First-principles data

## trigonal HfMo3C2N2 (P-3m1), keeping the NbMo3C2N2 lattice
DFT (r2SCAN) results
theoretical bandgap: 0.00 eV

## tetragonal CuHg2AlSe4 (I-4), keeping the CuHg2AlS4 lattice
B1WC results
theoretical bandgap: 1.19 eV

## orthorhombic ordered KAuSe1.5S0.5 (Amm2)
hybrid DFT (HSE06) results
theoretical bandgap: 1.80 eV

## trigonal Pb3Ge2Si (P3m1), keeping the Sn3Ge2Si lattice
HISS results
theoretical bandgap: 0.00 eV

## low quartz (SiO2), -1% (0001) biaxial strain
hybrid DFT (HSE06) results
theoretical bandgap: 7.88 eV
lab value: unstrained SiO2 (quartz, P3121): band gap 9.0 eV (approximate)

## orthorhombic ordered Mg0.75Zn0.25O (Cmmm), pressurized to 6 GPa
DFT (r2SCAN) results
theoretical bandgap: 4.46 eV

## triclinic ZnAl2SeTe3 (P1), uniaxial strain ∥ [001]: -0.75%
DFT (r2SCAN) results
theoretical bandgap: 2.08 eV

## orthorhombic Cu2SiS3 (Cmc2_1), uniaxial strain ∥ [100]: +1%
SG4 results
theoretical bandgap: 1.25 eV
lab value: unstrained Cu2SiS3 (Cc): band gap 2.56 eV (powder)

## LaAuAl3 (I4mm)
SOGGA results
theoretical bandgap: 0.00 eV
lab value: band gap 0 eV (a metal, no gap)

## monoclinic PbHg3Se2Te2 (Cm)
hybrid DFT (HSE06) results
theoretical bandgap: 0.75 eV

## cubic Ti3Rh (Pm-3m)
hybrid DFT (HSE06) results
theoretical bandgap: 0.00 eV

## Ge3Si7 (I-4m2)
mTASK results
theoretical bandgap: 1.12 eV
lab value: Si0.7Ge0.3 (alloy, amorphous): optical gap 1.5 eV (film, hydrogenated (a-SiGe:H), Tauc plot)